| formula | symmetry | system | method | remark | average volume per atom [Å^3/atom] | expt. |
|---|---|---|---|---|---|---|
| BePb3S4 | No. 121 | - | r2SCAN meta-GGA | - | 29 | - |
| Zr12ScAl5N6 | P-62m | - | r2SCAN meta-GGA | - | 17 | - |
| Ba2SrTi3O9 | No. 38 | - | DFT (PBEsol) | - | 12 | - |
| Mg2TiHg | No. 123 | - | WC | - | 19 | - |
| LiH2I | No. 11 | +1.5% biaxial strain in the (001) plane | PET-MAD-S 1.6+D3(BJ) (machine-learned potential) | - | 19 | - |
| MoMnFeGa | No. 216 | - | PET-OMat-S (machine-learned potential) | - | 13 | - |
| MnVO4 | No. 26 | - | CHGNet 0.3.0 (machine-learned potential) | - | 11 | - |
| InAlBSb3 | Cc | - | DFT-LDA | - | 26 | - |
| UCoGa5 | No. 123 | +1% uniaxial strain along [001] | r2SCAN meta-GGA | - | 17 | unstrained UCoGa5 (P4/mmm): volume 17.21 Å³/atom (diffraction) |
| Pd3RuTe6 | No. 8 | - | DFT (PBEsol) | - | 23 | - |
| Cu2HgGeSeTe3 | No. 8 | - | DFT (PBEsol) | - | 27 | - |
| C2H7ClN4O4Te | No. 2 | - | HSE06+D3 | - | 12 | - |
| Ba2Pd6GaAs | R-3m | -1.5% uniaxial strain along [0001] | r2SCAN meta-GGA | - | 22 | - |
| nickeline (NiAs) | P63/mmc | +1.5% biaxial strain in the (10-10) plane | revTPSS | - | 14 | unstrained NiAs (P63/mmc): volume 14.07 Å³/atom (diffraction) |
| MgCu2O3 | No. 65 | - | MACE-MPA-0 (machine-learned potential) | - | 11 | MgCu2O3 (Pmmn): volume 9.94 Å³/atom (diffraction) |
| KTlInTiCl6 | No. 146 | - | r2SCAN meta-GGA | - | 30 | - |
| FeV2S6 | C2/m | - | rev-vdW-DF2 | - | 17 | - |
| In2CaGe | Fm-3m | - | DFT (PBEsol) | - | 25 | - |
| C2H10N2O5 | P21212 | +1.6% biaxial strain in the (100) plane | rVV10 | - | 8 | unstrained C2H10N2O5 (P21212): volume 8.27 Å³/atom (diffraction) |
| Rb2TlRuF6 | No. 225 | - | r2SCAN meta-GGA | - | 19 | - |
| C18H16O4S2 | No. 14 | - | HSE06+D3 | - | 10 | volume 10.39 Å³/atom (293 K, diffraction) |
| HfTi2Pt4Sb4 | C2 | - | r2SCAN meta-GGA | - | 22 | - |
| Lu3Co2Zn | No. 123 | - | HSE06 hybrid DFT | doubtful | 20 | - |
| Co2Cu5Al | R-3m | +1.5% uniaxial strain along [0001] | MACE-MPA-0 (machine-learned potential) | - | 12 | - |
| Sr2PbO4 | No. 64 | - | SevenNet-0 (machine-learned potential) | - | 17 | Sr2PbO4 (Pbam): volume 15.47 Å³/atom (diffraction) |
| MoCo2PtSi5 | No. 8 | - | MACE-MPA-0 (machine-learned potential) | - | 15 | - |
| RuIrO4 | Pmn21 | +2.4% biaxial strain in the (001) plane | SevenNet-0 (machine-learned potential) | - | 11 | - |
| BaAu2P4 | No. 70 | at 6 GPa | r2SCAN meta-GGA | - | 21 | BaAu2P4 (Fddd) at ambient pressure: volume 22.54 Å³/atom (293 K, diffraction) |
| NbPd2Al | No. 123 | - | OFR2 | - | 15 | - |
| MgIr2Ga2 | No. 127 | at 1.5 GPa | r2SCAN meta-GGA | - | 15 | - |
| ordered K0.5Li0.5NbO3 | No. 38 | - | DFT (PBEsol) | - | 13 | - |
| Mg2Cd3ZnO6 | No. 10 | -0.5% uniaxial strain along [010] | r2SCAN meta-GGA | - | 12 | - |